Calculations on BaSn2 (P-3m1) with r2SCAN meta-GGA yield an elastic shear modulus of 22 GPa and a modulus of elasticity of 55 GPa. Calculations on dolomite-type SrSn(BO3)2 (R-3) with r2SCAN meta-GGA yield a V/N of 11.9 Å^3/atom. Experimentally, it has a volume of 11.82 Å³/atom (diffraction). Calculations on PtGeS (P213) with HSE06 hybrid DFT yield a computed bandgap of 1.53 eV. With r2SCAN meta-GGA, we obtain for KAgPdF6 (I-4) a magnetic moment per atom of 0.00 Bohr magnetons per atom. Calculations on Mn2Fe2CoAl2 (I4/mmm) with r2SCAN meta-GGA yield a mass per unit volume of 6.18 g cm⁻³, a cohesive energy of the solid of 4.13 eV per atom and a N(EF) of 0.54 per eV per atom. Calculations on Fe2S3 (Cmc21) with r2SCAN meta-GGA yield a mass per unit volume of 3.20 g cm⁻³, a decomposition energy (negative if stable) of 77 meV/atom and a cohesive energy of the solid of 4.10 eV per atom. In the lab, Fe2S3 (phase not stated) shows a density of 4.3 g/cm³ (293 K). With r2SCAN+U, we obtain for PbMnO3 (R3) a computed Eg^dir of 0.95 eV. Calculations on double perovskite Sr2FeMoO6 (I4/mmm) with r2SCAN+U yield a V/N of 12.3 Å^3/atom. In experiments on it, the volume is 12.28 Å³/atom (diffraction). Calculations on CoPa2O6 (I4/mmm) with r2SCAN+U yield a formation energy of -3.34 eV per atom. With PBEsol, quasi-harmonic to first order, we obtain for YBS3 (Pna21) a PBEsol coefficient of linear thermal expansion (CLTE) at 300 K, averaged over the three axes of 10.1 10⁻⁶/K, a DFT-PBEsol average linear TEC in the range 300–1000 K of 10.9 10⁻⁶/K, an average Grüneisen parameter at 300 K (PBEsol) of 0.99 and a PBEsol thermal pressure coefficient at 300 K of 1.82 MPa/K. With r2SCAN meta-GGA, we obtain for EuGdLuO4 (Pmc21) a largest atomic magnetic moment of 6.86 μ_B, a saturation magnetization of 0.00 T and a min(E_non-FM) − EFM of -1 meV per magnetic atom. With DFT (PBE), we obtain for Ba2OsH6 (P-3m1) a formation energy of -0.45 eV per atom.